[r2SCAN] Mn2PtNi (Cmmm): calculated energy band gap = 0.00 eV
[PBEsol+D3(BJ)] rutile GeO2 (P42/mnm, #136): calculated energy band gap = 1.69 eV [experiment: optical gap = 5.35 eV (rutile, direct-allowed transition)]
[r2SCAN+D3(BJ)] ZrTiSe4 (P2/m, #10): calculated energy band gap = 0.00 eV
[HSE06] wurtzite GaSb, (11-20) surface plane, 10.8 Å film: calculated energy band gap = 1.36 eV [experiment: GaSb (P63mc): band gap = 0.84 eV (nanostructure, monochromated valence EELS onset)]
[r2SCAN+D3(BJ)] Ga3PAs2 (P63mc, #186), (10-10) surface plane, 10.2 Å film: calculated energy band gap = 1.30 eV
[LDA] MoSeTe (P-3m1, #164): calculated energy band gap = 0.29 eV
[LDA] CuGaAl, (110)-cut slab, about 8 Å thick: calculated energy band gap = 0.00 eV
[r2SCAN] Al2B2PN3 (P-6m2, #187): calculated energy band gap = 0.00 eV
[PBE0@PBE] Ge2TeSe (Pm): calculated energy band gap = 1.08 eV
[r2SCANh] Hf3Si3N8 (P-6): calculated energy band gap = 3.39 eV
[revPBE] Pb2SSe (R-3m, #166), (11-20) surface plane, 10.8 Å film: calculated energy band gap = 0.20 eV [experiment: bulk PbS0.5Se0.5 (alloy, Fm-3m): band gap = 0.33 eV (300 K)]
[rVV10] MnAlO2Cl2 (Pmm2, #25): calculated energy band gap = 0.00 eV
[HSE06@PBE] Cd2ZnS2Se (Imm2), (100) surface, 4.1 Å film: calculated energy band gap = 3.16 eV
[LDA] ScAlN2 (R-3m, #166): calculated energy band gap = 0.58 eV
[PBE] CuTiSn (P63mc, #186), (10-10) surface plane, 15.3 Å film: calculated energy band gap = 0.00 eV
[HSE06] Pb2SeTe (R-3m): calculated energy band gap = 1.06 eV [experiment: PbSe0.5Te0.5 (alloy, Fm-3m): band gap = 0.3 eV (300 K, optical gap)]